| Formula | Symmetry | System | Functional | Remark | Result | experiment |
|---|---|---|---|---|---|---|
| BaCu2S2 | I4/mmm, tetragonal | +2% uniaxial strain along [100] | PBE+D3 | - | volume 19.3 Å³ per atom | unstrained BaCu2S2 (Pnma): volume = 19.51 Å³/atom (diffraction) |
| Ge4SSeTe2 | P2/m, monoclinic | - | optB88-vdW | - | formation energy -0.20 eV per atom | - |
| Ga2AlSb3 | Imm2 | - | DFT (PBEsol) | - | theoretical smallest direct gap 0.441 eV | - |
| ordered MnSe0.5Te0.5 | C222, orthorhombic | +2% uniaxial strain along [001] | HSEsol | - | theoretical band gap 2.23 eV | MnSe0.5Te0.5 (alloy, P63mc): band gap = 2.7 eV (film, UV-visible optical transmission) |
| Si4TaTi | F222, orthorhombic | +2% biaxial strain in the (010) plane | DFT (r2SCAN) | doubtful | energy relative to the unstrained cell 16.85 meV/atom | - |
| C2TaTi | R-3m, rhombohedral | on the lattice of HfTaC2 | DFT (PBEsol) | - | density of states within about 0.2 eV of the Fermi level 0.329 states/eV per atom; mean Fermi velocity 6.311 10⁵ m/s | - |
| Hf2O6PbSr | P4/mmm, tetragonal | at 12 GPa | GW (G₀W₀@PBE) | - | theoretical smallest direct gap 4.355 eV | - |
| cadmium fluoride (CdF2) | P3_121, trigonal | - | DFT (r2SCAN) | - | theoretical smallest direct gap 2.828 eV | CdF2 (Fm-3m): smallest direct gap = 8.7 eV |
| Li2CdV2O7 | I4/mmm | - | PBE+U | - | volume 10.5 Å³ per atom | - |
| AgHSSr | P4/nmm, tetragonal | - | DFT (PBEsol) | doubtful | hole mass (harmonic mean over directions) 0.934 m_e | - |
| BaO6Sc2Zr | P4/mmm, tetragonal | - | PET-OMat-S (machine-learned potential) | without LO-TO splitting | highest zone-center phonon frequency 806 cm⁻¹ | - |
| cubic perovskite rubidium zinc fluoride | - | +1% biaxial strain in the (111) plane | DFT (PBE) | - | lattice constant a 4.206 Å; density 4.641 g/cm³; mean distance to the nearest neighbour 2.274 Å; shortest distance from Rb to its first shell of neighbours 2.957 Å; longest distance from Rb to its first shell of neighbours 2.991 Å; strain normal to the (111) plane -0.736 % | unstrained RbZnF3 (Pm-3m): a = 4.122 Å |
| Al2CdSe2Te2 | C2, monoclinic | - | SevenNet-0 (machine-learned potential) | - | lowest optical phonon at the zone centre (negative if imaginary) 51.96 cm⁻¹ | - |
| B2 RuZr | Pm-3m, cubic | -1.2% biaxial strain in the (001) plane | PET-OMAD-S (machine-learned potential) | - | lowest optical phonon at the zone centre (negative if imaginary) 187.1 cm⁻¹ | - |
| Mo2Nb | P-3m1, trigonal | - | r2SCAN+rVV10 | - | volume 16.4 Å³ per atom | - |
| CLi | P6_3/mmc, hexagonal | - | r2SCAN+D3(BJ) | - | theoretical band gap 0.00 eV | - |
| Co2NiPt3 | C2/m, monoclinic | -1.5% biaxial strain in the (001) plane | EAM (force field) | - | energy relative to the unstrained cell 3.996 meV/atom; mean in-plane stress, positive in tension -3.380 GPa | - |
| germanium tetrafluoride (GeF4) | I4/mmm, tetragonal | at 2 GPa | HSE06@PBE | - | theoretical smallest direct gap 6.420 eV | - |
| Cd2CuMgO4 | R3m, rhombohedral | - | CHGNet 0.3.0 (machine-learned potential) | - | bulk modulus 93 GPa | - |
| GeMnNi2 | Fm-3m, cubic | on the lattice of MnNi2Sb | DFT (PBEsol) | - | bulk modulus 93 GPa | - |
| Ge6Ti2W | C222, orthorhombic | +3% biaxial strain in the (001) plane, other dimensions held | MACE-MPA-0 (machine-learned potential) | - | energy relative to the unstrained cell 26.29 meV/atom; mean in-plane stress, positive in tension 8.358 GPa | - |
| AlCu2O4Sc | P-3m1, trigonal | - | DFT (PBE) | without LO-TO splitting | highest zone-center phonon frequency 733 cm⁻¹ | - |
| Zr2PtNiSi4 | Pm | - | SevenNet-l3i5 (machine-learned potential) | - | formation energy -0.62 eV per atom | - |
| Cu2Al3 | P-3m1 | -0.8% biaxial strain in the (0001) plane | EAM (force field) | - | energy relative to the unstrained cell 0.895 meV/atom; mean in-plane stress, positive in tension -1.122 GPa | - |
| NbO8TiZr2 | P-4m2, tetragonal | - | DFT (r2SCAN) | - | net magnetic moment 0.04 μB per atom | - |
| cubic gallium arsenide | - | at 3 GPa | GFN1-xTB (tight binding) | - | volume 22.9 Å³ per atom | GaAs (F-43m) at ambient pressure: volume = 22.59 Å³/atom (diffraction) |
| HfSe3TeTi | P2_1/m, monoclinic | - | revPBE | - | density of states within about 0.4 eV of the Fermi level 0.321 states/eV per atom | - |
| SeTeW | - | two-dimensional crystal | DFT (PBEsol) | - | electron affinity 3.61 eV | - |
| Sc5InN6 | Cmmm | -1% biaxial strain in the (001) plane | MACE-MPA-0 (machine-learned potential) | - | energy relative to the unstrained cell 3.085 meV/atom; mean in-plane stress, positive in tension -4.345 GPa | - |
| AlAs2In5P4 | P3m1, trigonal | - | GFN1-xTB (tight binding) | - | elastic constant C44 16.59 GPa; Poisson's ratio (Hill average) 0.346; Vickers hardness (empirical estimate) 3.295 GPa; longitudinal speed of sound in a polycrystal 4.452 km/s; transverse speed of sound in a polycrystal 2.158 km/s; elastic Debye temperature 244.2 K | - |
| Ge2SSe | - | sheet, +1.5% biaxial strain in its plane | hybrid DFT (HSE06) | - | ionization potential 4.81 eV | - |
| Al6Ni3PtRh2 | Pmm2, orthorhombic | +4.5% biaxial strain in the (100) plane, other dimensions held | DFT (PBE) | - | density of states within about 0.4 eV of the Fermi level 0.454 states/eV per atom | - |